## ZrTi2HfN4 [P4mm]
MACE-MPA-0 (machine-learned potential) results
modulus of rigidity (Hill average): 131.5 GPa
Young's modulus (Voigt–Reuss–Hill average): 337.7 GPa
elastic modulus C<sub>11</sub>: 444.5 GPa
elastic modulus C<sub>12</sub>: 207.0 GPa
elastic modulus C<sub>13</sub>: 142.9 GPa
elastic modulus C<sub>33</sub>: 469.1 GPa

## beta-elemental tin [I4<sub>1</sub>/amd]
GGA-PBEsol results
basal-plane resistivity scaling figure of merit (ρ<sub>0λ</sub>): 7.856 10⁻¹⁶ Ω m²
ρλ product along [001]: 9.201 10⁻¹⁶ Ω m²

## cubic indium monophosphide [F-43m], under 4 GPa pressure
PET-MAD-S 1.6 (machine-learned potential) results
orientation-averaged phonon thermal conductivity at 300 K: 60.63 W/mK
orientation-averaged phonon thermal conductivity at 300 K for isotopically pure material: 61.25 W/mK
measured: InP (zincblende, F-43m) at ambient pressure: thermal conductivity 70 W/(m K) (298 K)

## BeTiSi [P6<sub>3</sub>/mmc]
DFT-LDA results
V/N: 12 A^3/atom

## L10 titanium monoaluminide, under 15 GPa pressure
MACE-MPA-0 (machine-learned potential) results
V/N: 15 A^3/atom

## δ-AuSn [P6<sub>3</sub>/mmc], under 6 GPa pressure
GGA-PBEsol results
length of lattice vector a: 4.246 Å
cell length c: 5.454 Å
density: 12.31 g/cm³
average distance from each atom to its closest neighbor: 2.766 Å
shortest bond length from Sn to its first coordination sphere: 2.805 Å
longest Sn bond length in the first coordination shell: 2.805 Å
measured: AuSn (NiAs type, P63/mmc) at ambient pressure: a = 4.31, c = 5.5 Å (composition may deviate from nominal), density 11.6 g/cm³

## antiperovskite Ti<sub>3</sub>InC, using the Ti<sub>3</sub>AlC cell parameters
r2SCAN meta-GGA results
lowest q = 0 optical phonon frequency ν<sub>opt</sub> (minus sign if imaginary): 181.8 cm⁻¹
electron-phonon mass enhancement parameter λ: 0.287
electron mean free path (EMFP) at 300 K: 4.147 nm

## B2 TiOs [Pm-3m]
PET-OMAD-S (machine-learned potential) results
remark: without LO-TO splitting
highest optical phonon frequency at Γ: 224 cm⁻¹

## Ru<sub>5</sub>Ir [R32]
r2SCAN meta-GGA results
ρλ product along [001]: 4.380 10⁻¹⁶ Ω m²

## Co<sub>2</sub>ZrSi<sub>2</sub> [I4/mmm], under 20 GPa pressure
r2SCAN+rVV10 results
electronic density of states near the Fermi level (within about 0.2 eV): 0.372 states/eV per atom

## rocksalt strontium monoxide, under biaxial strain of -3% in the (001) plane
GGA-PBE results
V/N: 17 A^3/atom
measured: unstrained SrO (Fm-3m): volume 17.18 Å³/atom (diffraction)

## delafossite ScCuO<sub>2</sub> [R-3m], (10-10)-plane biaxial strain: +3%, cell clamped out of plane
rigid-ion Morse (force field) results
elastic strain energy: 28.43 meV per atom
average in-plane stress (σ<sub>xx</sub> + σ<sub>yy</sub>)/2 (tensile > 0): 10.80 GPa

## CaCd<sub>2</sub>P<sub>2</sub> [P-3m1]
PET-OMAD-S (machine-learned potential) results
orientation-averaged phonon thermal conductivity at 300 K: 3.132 W/mK
κ<sub>L</sub> perpendicular to c at 300 K: 3.332 W/mK
κ<sub>ph</sub> ∥ c at 300 K: 2.733 W/mK
orientation-averaged phonon thermal conductivity at 300 K for isotopically pure material: 3.174 W/mK

## ordered Mg<sub>0.25</sub>Cd<sub>0.75</sub>Te [P-43m]
PBE+D3 results
m<sub>e</sub>*: 0.10 m₀

## ZnGeN2 [R-3m], -2.4% biaxial strain in the (0001) plane
GGA-PBE results
elastic strain energy: 17.80 meV per atom
average in-plane stress (σ<sub>xx</sub> + σ<sub>yy</sub>)/2 (tensile > 0): -12.65 GPa

## AlBP<sub>2</sub> [R3m], -0.8% [0001] uniaxial strain
GGA-PBEsol results
incompressibility: 111 GPa